Calculations on MoSSe (Cm) with HSE06+D3(BJ) yield a calculated E_gap of 1.2 eV. As measured, MoSSe (Janus 1H monolayer, P3m1) has an optical gap of 1.75 eV (monolayer, 77 K, photoluminescence). With DFT-PBEsol, we obtain for Sr6SeSTe4 (C2/m, #12) a polycrystalline longitudinal sound velocity of 3.880 km s⁻¹, a transverse elastic wave velocity in the polycrystal of 2.260 km s⁻¹ and a Debye temperature derived from elastic moduli of 232.2 K.